Simulation summary

formula; space group; case; observed; theory; remark; result
NaCu4S4; P-3m1; -; -; r²SCAN+rVV10; -; "spin polarization of the current (negative for minority spin) 0.0 %; r.m.s. velocity on the Fermi surface 4.61 10⁵ m/s; lowest intraband plasma frequency over all polarization directions 0.28 eV; ρλ 27.5 10⁻¹⁶ Ω m²; ρλ along the best axis 18.4 10⁻¹⁶ Ω m²; maximum plasma frequency over all directions 3.53 eV"
TlPb2Se2Cl; I4/mmm; -; -; DFT (r2SCAN); -; enthalpy of formation -0.82 eV per atom
tetragonal BaMn2Sb2; I4/mmm; -; -; r²SCAN, averaged at 300 K; -; average hole effective mass 0.81 m0
monoclinic rubidium trimolybdate; C2/c; -; -; DFT (r2SCAN); -; enthalpy of formation -2.21 eV per atom
SrMgGe; Pnma; -; -; hybrid DFT (HSE06); -; computed Eg^dir 0.38 eV
orthorhombic PbS4SiSr; Pnma; -; -; DFT (r2SCAN); -; enthalpy of formation -1.24 eV per atom
orthorhombic gold(I) iodide; Cmme; -; "AuI (P42/ncm): cohesive energy 501 kJ/mol (heats of formation); AuI (tetragonal, P42/ncm): density 8.25 g/cm³"; DFT (r2SCAN); -; "density ρ 7.71 g/cm^3; decomposition energy ΔEd (compound minus competing phases) -31 meV atom⁻¹; cohesive energy 2.43 eV per atom"
orthorhombic BCoW; Pnma; compare: mixture; volume 10.20 Å³/atom (diffraction); RPBE; -; "V_RPBE 10.43 A^3/atom; ΔEf (RPBE) -0.411 eV per atom"
hexagonal Cd2Lu; P6/mmm; wavelength: 830, thickness: 10; -; r²SCAN+rVV10; -; "C* 11; solar-weighted absorptance of a planar surface 37 %; visible light transmission (VLT) at 10 nm film thickness 42 %; spectral width of the hyperbolic region 0.00 eV; difference in reflectivity between polarization directions at a wavelength of 830 nm 15 points"
orthorhombic InNdO4Sr; Cmc21; -; -; DFT (r2SCAN); -; atomic volume 15.5 A^3/atom
hexagonal As2BaIn2; P63/mmc; -; -; hybrid DFT (HSE06); -; enthalpy of formation -0.74 eV per atom
Y2Mo3Sn4; P21/c; wavelength: 190, thickness: 10; -; r²SCAN, from the optical spectrum; -; intraband plasma energy ħω_p 1.52 eV
gamma-stannous fluoride; -; -; -; r²SCAN+rVV10; -; "highest Γ-point phonon frequency without LO–TO splitting 448 1/cm; dominant Raman peak position (120–400 cm⁻¹ window) 368 1/cm; dS/dΩ of the strongest Raman line within 120–400 cm⁻¹ 104.5 10⁻⁹ per cm and steradian; total Raman scattering efficiency in the 120–400 cm⁻¹ range (excluding LO modes) 155.8 10⁻⁹ per cm and steradian; integrated intensity of the strongest Raman peak between 120 and 400 cm⁻¹ relative to the whole spectrum 27 %"
beta1-AlCu3; -; -; -; DFT (r2SCAN); -; "minimum plasma energy over polarizations 9.29 eV; solar-weighted absorptance of a planar surface 18 %; −ε1/ε2 at 800 nm 11.31; power reflection coefficient at 800 nm 97 %; visible light transmission (VLT) at 10 nm film thickness 76 %; difference in reflectivity between polarization directions at a wavelength of 800 nm 0 points"
orthorhombic AuCsRb; Cmcm; -; -; r²SCAN, from the optical spectrum; -; intraband plasma energy ħω_p 1.81 eV
rhombohedral Br6CrCsMn; R3; -; -; r²SCAN+U+rVV10; -; atomic volume 30.6 A^3/atom
monoclinic BrCTh; C2/m; -; -; r²SCAN+rVV10; -; magnetic moment per atom 0.00 μ_B/atom
rhombohedral F22GeIn3Lu3; R-3; -; -; hybrid DFT (HSE06); -; computed energy band gap 7.10 eV
hexagonal BNb2Sc3Sn3; P63/mcm; -; -; DFT (r2SCAN); -; magnetic moment per atom 0.00 μ_B/atom
cubic AuBiMg; F-43m; -; -; DFT (r2SCAN); -; line resistivity at 8 nm linewidth and 300 K (square cross-section, r2SCAN) 45.7 micro-ohm cm
hexagonal BiCZr2; P63/mmc; -; -; DFT (r2SCAN); -; enthalpy of formation -0.76 eV per atom
cubic K2NbO6Sb; Fm-3m; -; -; DFT (r2SCAN); without LO-TO splitting; highest-frequency Γ mode without LO–TO splitting 864 1/cm
hexagonal AsBaHg; P-6m2; -; -; DFT (LDA); -; atomic volume 28.1 A^3/atom
rhombohedral sodium bismuth titanate; R3; -; "Bi0.5Na0.5TiO3 (rhombohedral perovskite, R3c): band gap 3.07 eV (powder, UV-vis absorption); Na0.5Bi0.5TiO3 (alloy, R3c): optical gap 3.03 eV (ceramic, UV-visible)"; hybrid DFT (HSE06); -; "computed Eg^dir 4.14 eV; computed electronic band gap Eg with SOC included 3.76 eV"